Simulation summary

Compound & Symmetry & Case & Functional & Remark & Highest zone-center phonon [cm⁻¹] & measured \\
\hline
alpha-boron & - & +2.25% uniaxial strain along [11-20], other dimensions held & r2SCAN & without LO-TO splitting & 1173 & - \\
tetragonal In$_{2}$CO & P$\bar{4}$m2 & - & r2SCAN & without LO-TO splitting & 615 & - \\
Nd3SrN & Pm-3m & - & HSE06 & without LO-TO splitting & 132 & - \\
RbTl2NbSe4 & I-42m & - & r2SCAN & without LO-TO splitting & 313 & - \\
cubic LiPtIn$_{2}$ & Fm$\bar{3}$m & - & WC & without LO-TO splitting & 309 & - \\
MgLaNi2P2 & P-3m1 & -0.5% biaxial strain in the (11-20) plane & HSE06 & without LO-TO splitting & 328 & - \\
open-framework silicon (Si24) & - & +1% biaxial strain in the (010) plane & GFN1-xTB (tight binding) & without LO-TO splitting & 466 & unstrained Si (diamond cubic, Fd-3m): highest zone-centre phonon = 520 cm⁻¹ (single crystal, micro-Raman) \\
Sn2Ge7Si3 & P3m1 & - & r2SCAN & without LO-TO splitting & 452 & - \\
tetragonal Co$_{2}$HfSi$_{2}$ & I4/mmm & +2.4% shear strain between [100] and [001] & HSE06 & without LO-TO splitting & 534 & - \\
cubic BaSrAuAg & F$\bar{4}$3m & - & PET-OMat-S (machine-learned potential) & without LO-TO splitting & 103 & - \\
TaRuCo & P63/mmc & -1.5% uniaxial strain along [0001] & PBEsol & without LO-TO splitting & 285 & - \\
VMo3 & P4/mmm & - & MACE-MPA-0 (machine-learned potential) & without LO-TO splitting & 259 & - \\